Computed values

We ran r2SCAN on trigonal Al3PtNi2 (P-3m1) and found that its E_f is -0.79 eV atom⁻¹.
When LaPt2Au3 (P6/mmm) (no spin) is calculated with r2SCAN, the E_f is -0.63 eV atom⁻¹.
When tetragonal TlKSe2 (I4/mcm) is calculated with PBE, the E_f is -0.65 eV atom⁻¹.
We ran r2SCAN on orthorhombic Al2GaBO6 (Pmn2_1) and found that its E_f is -2.76 eV atom⁻¹.
When tetragonal CrCsTe (P4/nmm) is calculated with r²SCAN+rVV10, the E_f is -0.63 eV atom⁻¹.
We ran HSE06 on tetragonal Au2CsSb (I4_1/amd) and found that its E_f is -0.37 eV atom⁻¹.
We ran PBE on orthorhombic Cu2SrSiSe4 (Ama2) and found that its E_f is -0.65 eV atom⁻¹.
When Ca2LuRuO6 (P1) is calculated with r2SCAN, the E_f is -2.72 eV atom⁻¹.
When Cs2Zn3TeS3 (Pna21) is calculated with HSEsol, the E_f is -1.03 eV atom⁻¹.
We ran r²SCAN+rVV10 on monoclinic SnMn3K2As4 (Cm) and found that its E_f is -0.52 eV atom⁻¹.
Experiment gives PtSi (Pnma) a formation enthalpy of -120 kJ/mol, or -0.62 eV/atom (298.15 K). When orthorhombic PtSi is calculated with PBE, the E_f is -0.67 eV atom⁻¹.
We ran r²SCAN+rVV10 on cubic Cu3K2SiF12 (Pn-3m) and found that its E_f is -2.60 eV atom⁻¹.